KCd(CO3)F (P-6c2): theory against experiment

### Highest zone-center phonon (calculated without LO-TO splitting)
| source | value | notes |
|---|---|---|
| r²SCAN | 1441 cm⁻¹ | calculated |
| expt. | 1432 cm⁻¹ | the peak of a broad band, by infrared spectroscopy, on a powder in KBr |

### Lattice constant a
| source | value | notes |
|---|---|---|
| r²SCAN | 5.124 Å | calculated |
| expt. | 5.135 Å | - |

### Lattice constant c
| source | value | notes |
|---|---|---|
| r²SCAN | 8.9 Å | calculated |
| expt. | 8.846 Å | 293 K, diffraction |

### Volume
| source | value | notes |
|---|---|---|
| r²SCAN | 14.46 Å³/atom | calculated |
| r2SCAN+rVV10 | 14.16 Å³/atom | calculated |
| HSE06 | 14.86 Å³/atom | calculated |
| expt. | 14.43 Å³/atom | 293 K, diffraction |